When La4Sc [I4/m] is calculated with PET-MAD-S 1.6 (machine-learned potential) (remark: doubtful: it relaxed to a cell whose proportions differ from the given one's by over 8%), the ΔHf is 0.04 eV per atom.
We ran HSE06 on C2Ti3V [#166] and found that its ΔHf is -0.71 eV per atom.
We ran SevenNet-l3i5 (machine-learned potential) on ZrAgGa2 [P4/mmm] and found that its lowest q = 0 optical phonon frequency ν_opt (minus sign if imaginary) is 74.90 cm⁻¹.
We ran OFR2 on Rh2RuTi3 [#123] and found that its density of states within about 0.4 eV of the Fermi energy is 1.096 states/eV per atom.
We ran PBEsol on AlAs3GaIn [#186] (remark: without LO-TO splitting) and found that its ω_max(Γ) is 361 cm⁻¹.
When AuC2Ca [#38] is calculated with rev-vdW-DF2, the density of states within about 0.2 eV of the Fermi energy is 0.275 states/eV per atom and the average electron speed at the Fermi level is 4.852 10⁵ m/s.
When O6Pb2Ti [#162] is calculated with WC, the conduction-band effective mass is 0.17 mₑ.
When AsLi2Rb [#166] is calculated with WC, the conduction-band effective mass is 0.16 mₑ.
When ordered Mg0.5Zn0.5S [#122] is calculated with PBEsol, the static dielectric constant κ is 7.8.
We ran PBEsol on Ag2BiLuTe4 [#10] and found that its Debye temperature from elastic constants is 172.4 K.
When Hg2Mg2Se3Te [#156] ((0001) in-plane biaxial strain of -1%) is calculated with HSEsol, the average volume per atom is 28.4 Å³ per atom.
We ran PBEsol on Ca3Nb2O8 [C2/m] and found that its ΔHf is -2.97 eV per atom.
When AgCuTi4Zr6 [#139] is calculated with r²SCAN, the density of states within about 0.4 eV of the Fermi energy is 1.082 states/eV per atom.
We ran PBEsol on GaIn2SeTe2 [#164] and found that its lowest q = 0 optical phonon frequency ν_opt (minus sign if imaginary) is 58.77 cm⁻¹, its phonon-limited basal-plane resistivity at 300 K is 22.97 μΩ-cm, its c-axis resistivity due to electron-phonon scattering at 300 K is 25.67 μΩ-cm, its electron-phonon interaction constant lambda is 0.738 and its electron mean free path λ (300 K) is 5.226 nm.
We ran HSE06 on high-temperature hexagonal barium aluminum oxide ([1-100] axis strained uniaxially by -1.5%) and found that its lattice parameter along the a axis is 5.157 angstrom, its c-axis lattice parameter is 8.903 angstrom, its theoretical density is 4.092 g/cm3, its average nearest-neighbor distance ⟨dNN⟩ is 1.906 angstrom, its shortest Ba–neighbor distance in the first coordination shell is 2.873 angstrom and its maximum distance from Ba to its first-shell neighbors is 3.007 angstrom. Experiment gives unstrained BaAl2O4 (P63) a density of 3.99 g/cm³. Experiment gives unstrained BaAl2O4 (P6322) a = 5.224, c = 8.777 Å (diffraction).
We ran PET-OMAD-S (machine-learned potential) on Au4HfZn3 [#123] and found that its bulk elastic modulus is 132 GPa.